* N3Sc2Y (space group #71), (010) surface plane, film thickness 4.7 Å: PBE electron affinity 2.6 eV
* tungsten disulfide (space group #194), two-dimensional crystal, 1-layer-thick film: rVV10 electron affinity 3.9 eV; vs measured: WS2 (R3m): electron affinity = 3.62 eV (film, 1 layer, inverse photoemission with UPS)
* AlAs3Ga2 (space group #44), (010) surface plane, film thickness 6.0 Å: PBEsol electron affinity 5.0 eV
* 1T-hafnium diselenide, two-dimensional crystal, 4-layer: PBE electron affinity 5.0 eV
* GeSi5 (space group #44), (100) surface plane, d_slab = 3.9 Å, hydrogen termination: HSEsol electron affinity 2.7 eV
* hafnium germanate (space group #65), (100) surface plane, film thickness 12.9 Å: PBE0@PBE electron affinity 5.7 eV
* rock salt lead selenide (space group #225), (110) surface plane, film thickness 17.6 Å: HSE06 electron affinity 3.7 eV; vs measured: PbSe (Fm-3m): electron affinity = 4.2 eV
* Ge2SiP3 (space group Cm), sheet, 1 layer: LDA electron affinity 4.1 eV
* scheelite-type strontium tungstate, (001) surface plane, film thickness 8.9 Å: HSE06@PBE electron affinity 2.1 eV
* rutile GeO2 (space group P42/mnm), (001) surface, 7.2 Å film: PBEsol electron affinity 6.5 eV
* AlTaO4 (space group C2/m), (001) surface, 18.4 Å film: r²SCAN+D3(BJ)-ATM electron affinity 2.8 eV
* B4N3P (space group R-3m), sheet, 5 layers: HSE06@PBE (remark: doubtful) electron affinity 2.8 eV
* MoSeTe, two-dimensional crystal: WC (remark: doubtful) electron affinity 3.9 eV
* α-tin monosulfide, two-dimensional crystal, 3-layer: rev-vdW-DF2 electron affinity 3.6 eV; vs measured: SnS (Pnma): electron affinity = 3.65 eV (single crystal, 300 K, XPS and IPES)
* tin disulfide (space group #227), (001) surface plane, film thickness 7.9 Å: PBE electron affinity 5.0 eV; vs measured: SnS2 (2H polytype, hexagonal layered, P-3m1): electron affinity = 4.16 eV (single crystal, (001) face, 300 K, IPES and XPS secondary electron cut-off)
* SnGe2SeTe2 (space group P3m1), (11-20) surface, 8.5 Å film: LDA+SOC electron affinity 4.3 eV